Simulation summary

When the (010) surface of La2FeCoCGe2 in Cm (6.0 Å film) is calculated with DFT (PBEsol), the theoretical band-gap energy is 0.0 eV.
We ran r2SCAN meta-GGA on the (101) Ta₅Rh₄Pd surface in P4/mmm (8.4 Å thick film) and found that its theoretical band-gap energy is 0.0 eV.
We ran HSE06 hybrid DFT on the (100) surface of BaAgInP2 in C2/m (12.9 Å film) and found that its surface formation energy is 0.3 J m-2.
When the (11-20) ordered W₀.₅Mo₀.₅Ge surface in P-6m2 (7.9 Å thick film) is calculated with optB88-vdW (remark: doubtful: it includes the strain energy of another functional's geometry), the surface formation energy is 2.0 J m-2.
When the (010) surface of LuWO4 in P2/c (5.5 Å film) is calculated with HSE03 (remark: doubtful: it includes the strain energy of another functional's geometry), the surface formation energy is 0.8 J m-2.
We ran DFT-LDA on the (10-10) WPt₅ surface in R32 (4.2 Å thick film) (remark: doubtful: it includes the strain energy of another functional's geometry) and found that its surface formation energy is 2.9 J m-2.
When a Zn substitutional on Co in Y₅Co₂Pt in Fmmm (on 1 of 8 sublattice sites) is calculated with DFT (PBEsol), the cell parameter a is 9.886 Å, the b lattice parameter is 10.17 Å, the c is 14.15 Å, the d_avg (doped site to nearest atom) is 2.433 Å and the change in cell volume per atom is 0.951 %.
We ran vdW-DF-cx on chalcopyrite CuInS₂ in I-42d and found that its theoretical width of the largest electronic gap close to EF is 0.237 eV and its theoretical occupied-unoccupied gap is 0.237 eV. In the lab, CuInS2 (I-42d) shows a band gap of 1.5 eV (optical absorption and thermoreflectance).
When ordered CsRb₂Au₃Sb₁.₅As₀.₅ in Pm is calculated with r2SCAN0, the onset of the high-absorption region (α ≥ 10/μm) is 2.870 eV, the reflectivity at 589 nm is 26.61 %, the refractive index n (λ = 589 nm) is 3.131, the imaginary part of the refractive index at 589 nm is 0.000, the refractive index n (λ = 193 nm) is 1.272 and the imaginary part of the refractive index at 193 nm is 1.647.
When the (110) Sr₂SnO₄ surface in Cmce (10.4 Å thick film) is calculated with r2SCAN+D3(BJ), the ionization energy is 5.3 eV.
When a neutral Pd-on-Hf antisite in HfPdNiAl in P-3m1 (32-atom cell, from the pure elements) is calculated with HSE06 hybrid DFT (remark: doubtful: it includes the strain energy of another functional's geometry), the defect formation energy is 1.9 eV.
We ran DFT (PBEsol) on Sn substituting for Sb in Sr2Sb in I4/mmm (1 in 10) and found that its total spin magnetic moment of the cell is 0.999 Bohr magnetons and its largest single-site spin moment (m_max) is 0.015 Bohr magnetons.
We ran HISS on Cu₂AlTeSe₂ in Cm and found that its density of states N(E) averaged over approximately EF ± 0.4 eV is 0.442 states/eV per atom.
We ran r2SCAN+D3(BJ)-ATM on a neutral Ga vacancy in Mg5In4Ga in P4/mmm (40-atom cell) and found that its density of states N(E) averaged over approximately EF ± 0.4 eV is 0.382 states/eV per atom.
We ran DFT (PBEsol) on a Sb substitutional on Lu in zircon-type LuVO₄ in I4₁/amd (on 1 of 6 sublattice sites) and found that its theoretical width of the largest electronic gap close to EF is 2.051 eV and its theoretical occupied-unoccupied gap is 2.051 eV. Measurements on undoped LuVO4 (I41/amd) find a band gap of 3.87 eV (luminescence excitation spectra).
When MgZrZnSn in P-1 is calculated with DFT (PBEsol), the Debye temperature (elastic) is 366.5 K.
When TiIr2Ga in P4/mmm is calculated with HSE06 hybrid DFT, the density of states N(E) averaged over approximately EF ± 0.4 eV is 0.286 states/eV per atom.
When MgPb₂S₃ in Immm is calculated with DFT (PBEsol), the heat of formation is -0.8 eV/atom.
When the (11-20) ordered PbS₀.₂₅Se₀.₅Te₀.₂₅ surface in R3m (10.8 Å thick film) is calculated with HSE03, the conduction band minimum below the vacuum level is 3.8 eV.
We ran HSE06 hybrid DFT on a neutral Al vacancy defect (4-fold site) in SrAl₃Si in I4mm (supercell of 45 atoms) and found that its density of states N(E) averaged over approximately EF ± 0.4 eV is 0.291 states/eV per atom.
We ran DFT (PBEsol) on the (10-10) Cs₃ClBr₂ surface in P-3m1 (17.4 Å thick film) (remark: doubtful: two programs disagree under PBEsol) and found that its conduction band minimum below the vacuum level is 1.0 eV.
We ran HSE06 hybrid DFT on a film, in (100) orientation, of V₅Mo₂ (slab thickness ca. 9 Å, Miller indices {332} in the underlying cubic lattice, Cr substitution at the outermost V positions) and found that its density of states N(E) averaged over approximately EF ± 0.2 eV is 0.621 states/eV per atom.
When an ultrathin sheet of AuI in C2/m (1L nanosheet) is calculated with rVV10, the ionization energy is 5.0 eV.
When the (10-10) surface of NiAs-type CoS in P63/mmc (5.7 Å film) is calculated with MS-PBEl (remark: doubtful: it includes the strain energy of another functional's geometry), the surface formation energy is 0.5 J m-2.
We ran TM on the (11-20) surface of CaAuAs in P63mc (11.0 Å film) (remark: doubtful: it includes the strain energy of another functional's geometry) and found that its surface formation energy is 0.9 J m-2.
We ran DFT (PBEsol) on NpIrSn in P-62m and found that its average volume per atom is 20 A^3/atom.
When a neutral vanadium vacancy defect in VCo₂Pt in P4/mmm (supercell of 32 atoms) is calculated with DFT (PBEsol) (remark: doubtful), the density of states N(E) averaged over approximately EF ± 0.4 eV is 0.961 states/eV per atom, the spin polarisation near the Fermi level is -31.09 %, the total spin magnetic moment of the cell is 9.762 Bohr magnetons and the largest single-site spin moment (m_max) is 0.935 Bohr magnetons.
When geikielite (MgTiO3) in R-3 is calculated with DD-r2SCANH, the theoretical width of the largest electronic gap close to EF is 5.958 eV and the theoretical occupied-unoccupied gap is 5.958 eV. In experiments on it, the band gap is 3.7 eV (298 K).
When AmAs in Fm-3m is calculated with DFT (PBEsol), the theoretical band-gap energy is 0.0 eV.
When YTeO in Cmce is calculated with DFT (PBEsol), the heat of formation is -2.3 eV/atom.
We ran DFT (PBEsol) on ordered Sn₁.₂₅Si₀.₇₅GeC in Cm and found that its theoretical band-gap energy is 0.0 eV.
We ran BEEF-vdW on the (100) Fe₇Ir surface in I4/mmm (10.1 Å thick film) (remark: doubtful: it includes the strain energy of another functional's geometry) and found that its surface formation energy is 2.4 J m-2.